AuK₂LiTe₂ (C2/m, no. 12) by PBE0-1/3 → onset of strong absorption (10 per μm) 4.229 eV, reflectance at 589 nm 12.85 %, refractive index at 589 nm 2.117, extinction coefficient at 589 nm 0.000, refractive index at 193 nm 1.988, extinction coefficient at 193 nm 1.538
tetragonal bismuth oxide bromide, (001) biaxial strain, ε = -3% by DFT-LDA → onset of strong absorption (10 per μm) 3.511 eV, reflectance at 589 nm 23.12 %, refractive index at 589 nm 2.852, extinction coefficient at 589 nm 0.000, refractive index at 193 nm 1.692, extinction coefficient at 193 nm 2.136 [lab value: BiOBr (layered BiOBr, P4/nmm): refractive index = 2.2 (nanostructure, at 1550 nm, in the basal plane, spectral ellipsometry)]
Zr2N2Te (Immm), +2% biaxial strain in the (001) plane by SOGGA11 → onset of strong absorption (10 per μm) 2.333 eV, reflectance at 589 nm 35.10 %, refractive index at 589 nm 3.890, extinction coefficient at 589 nm 0.253, refractive index at 193 nm 2.199, extinction coefficient at 193 nm 1.717
AlN₄ScY₂ (I4̄m2, no. 119) by AM05 → onset of strong absorption (10 per μm) 1.419 eV, reflectance at 589 nm 29.29 %, refractive index at 589 nm 3.154, extinction coefficient at 589 nm 0.766, refractive index at 193 nm 2.469, extinction coefficient at 193 nm 1.440
O₈PbSn₃ (Pm, no. 6), (001) biaxial strain, ε = +2% by HSE06 hybrid DFT → onset of strong absorption (10 per μm) 3.056 eV, reflectance at 589 nm 16.37 %, refractive index at 589 nm 2.357, extinction coefficient at 589 nm 0.063, refractive index at 193 nm 2.112, extinction coefficient at 193 nm 0.670
B20 iron monosilicide, (110) biaxial strain, ε = -3% by HSE06 hybrid DFT → onset of strong absorption (10 per μm) 2.255 eV, reflectance at 589 nm 39.47 %, refractive index at 589 nm 4.348, extinction coefficient at 589 nm 0.358, refractive index at 193 nm 2.962, extinction coefficient at 193 nm 1.997
BiCs₆SbSe₆ (R3m, no. 160) by mBJ → onset of strong absorption (10 per μm) 3.016 eV, reflectance at 589 nm 14.45 %, refractive index at 589 nm 2.226, extinction coefficient at 589 nm 0.000, refractive index at 193 nm 1.904, extinction coefficient at 193 nm 1.332
B4BiAsSb2 (Amm2), +0.8% biaxial strain in the (001) plane by HSE06 hybrid DFT → onset of strong absorption (10 per μm) 3.203 eV, reflectance at 589 nm 29.72 %, refractive index at 589 nm 3.397, extinction coefficient at 589 nm 0.032, refractive index at 193 nm 2.365, extinction coefficient at 193 nm 3.161
Hf₂La₂O₅Se₂ (I4/mmm, no. 139) by B3PW91 → onset of strong absorption (10 per μm) 4.716 eV, reflectance at 589 nm 15.17 %, refractive index at 589 nm 2.276, extinction coefficient at 589 nm 0.000, refractive index at 193 nm 2.737, extinction coefficient at 193 nm 0.916
BiCl₄Cu₂S₂Sb (Amm2, no. 38) by BEEF-vdW → onset of strong absorption (10 per μm) 1.701 eV, reflectance at 589 nm 30.17 %, refractive index at 589 nm 3.240, extinction coefficient at 589 nm 0.762, refractive index at 193 nm 1.415, extinction coefficient at 193 nm 1.753
zinc metatitanate (ZnTiO₃) (Pnma, no. 62) by DFT (PBEsol) → onset of strong absorption (10 per μm) 2.586 eV, reflectance at 589 nm 26.48 %, refractive index at 589 nm 3.120, extinction coefficient at 589 nm 0.000, refractive index at 193 nm 2.050, extinction coefficient at 193 nm 1.246
Ag₂S₃SeSnSr (P1, no. 1) by GW (G0W0 from r2SCAN) → onset of strong absorption (10 per μm) 2.889 eV, reflectance at 589 nm 21.63 %, refractive index at 589 nm 2.739, extinction coefficient at 589 nm 0.018, refractive index at 193 nm 2.354, extinction coefficient at 193 nm 1.701
HfLaO₆Sb (P312, no. 149), (112̄0) biaxial strain, ε = -0.5% by r2SCAN meta-GGA → onset of strong absorption (10 per μm) 5.014 eV, reflectance at 589 nm 10.96 %, refractive index at 589 nm 1.990, extinction coefficient at 589 nm 0.000, refractive index at 193 nm 2.322, extinction coefficient at 193 nm 0.472
CdMgSe₂ (Amm2, no. 38), +1% (100) biaxial strain, out-of-plane dimension fixed by r2SCAN meta-GGA → onset of strong absorption (10 per μm) 3.193 eV, reflectance at 589 nm 19.23 %, refractive index at 589 nm 2.550, extinction coefficient at 589 nm 0.160, refractive index at 193 nm 2.268, extinction coefficient at 193 nm 1.435
4H-SnS2 (P63mc) by rev-vdW-DF2 → onset of strong absorption (10 per μm) 2.053 eV, reflectance at 589 nm 32.86 %, refractive index at 589 nm 3.605, extinction coefficient at 589 nm 0.521, refractive index at 193 nm 1.908, extinction coefficient at 193 nm 2.814 [lab value: SnS2 (P-3m1): refractive index = 2.85 (at 589 nm, middle principal value)]
Lu₂NbO₈Ta (P2, no. 3) by r2SCAN meta-GGA → onset of strong absorption (10 per μm) 4.627 eV, reflectance at 589 nm 14.96 %, refractive index at 589 nm 2.262, extinction coefficient at 589 nm 0.000, refractive index at 193 nm 2.369, extinction coefficient at 193 nm 0.957
cadmium selenide (CdSe) (I4̄3m, no. 217), in the HgSe lattice by DFT (PBEsol) → onset of strong absorption (10 per μm) 2.239 eV, reflectance at 589 nm 22.34 %, refractive index at 589 nm 2.720, extinction coefficient at 589 nm 0.416, refractive index at 193 nm 1.933, extinction coefficient at 193 nm 1.770 [lab value: unstrained CdSe (hexagonal, 6mm, P63mc): refractive index = 2.54 (at 1150 nm, uniaxial)]
CuAu-ordered copper indium sulfide, (001) biaxial strain, ε = +0.8% by HSE06 hybrid DFT → onset of strong absorption (10 per μm) 2.841 eV, reflectance at 589 nm 20.10 %, refractive index at 589 nm 2.611, extinction coefficient at 589 nm 0.178, refractive index at 193 nm 2.410, extinction coefficient at 193 nm 1.435 [lab value: unstrained CuInS2 (chalcopyrite, I-42d): refractive index = 2.6]
YSeH (P-6m2) by SCAN → onset of strong absorption (10 per μm) 3.342 eV, reflectance at 589 nm 26.13 %, refractive index at 589 nm 3.091, extinction coefficient at 589 nm 0.001, refractive index at 193 nm 1.906, extinction coefficient at 193 nm 2.338
I₂La₂Pb (R3̄m, no. 166), (001) biaxial strain, ε = -0.5% by r2SCAN+D3(BJ) → onset of strong absorption (10 per μm) 0.736 eV, reflectance at 589 nm 24.53 %, refractive index at 589 nm 2.601, extinction coefficient at 589 nm 0.905, refractive index at 193 nm 1.554, extinction coefficient at 193 nm 1.778
C₄HfSi₂Zr (P3m1, no. 156) by r2SCAN meta-GGA → onset of strong absorption (10 per μm) 1.249 eV, reflectance at 589 nm 26.84 %, refractive index at 589 nm 2.793, extinction coefficient at 589 nm 0.940, refractive index at 193 nm 2.682, extinction coefficient at 193 nm 2.099
AgAsNa₂S₃Se (Cm, no. 8) by DFT (PBEsol) → onset of strong absorption (10 per μm) 1.401 eV, reflectance at 589 nm 20.53 %, refractive index at 589 nm 2.332, extinction coefficient at 589 nm 0.797, refractive index at 193 nm 2.212, extinction coefficient at 193 nm 1.545
K2Ag2TiSe4 (C222) by rSCAN → onset of strong absorption (10 per μm) 2.318 eV, reflectance at 589 nm 25.19 %, refractive index at 589 nm 3.002, extinction coefficient at 589 nm 0.189, refractive index at 193 nm 2.016, extinction coefficient at 193 nm 1.083
cubic antiperovskite Ca₃GeO (Pm3̄m, no. 221) by r2SCAN meta-GGA → onset of strong absorption (10 per μm) 1.120 eV, reflectance at 589 nm 34.75 %, refractive index at 589 nm 3.314, extinction coefficient at 589 nm 1.306, refractive index at 193 nm 1.113, extinction coefficient at 193 nm 1.433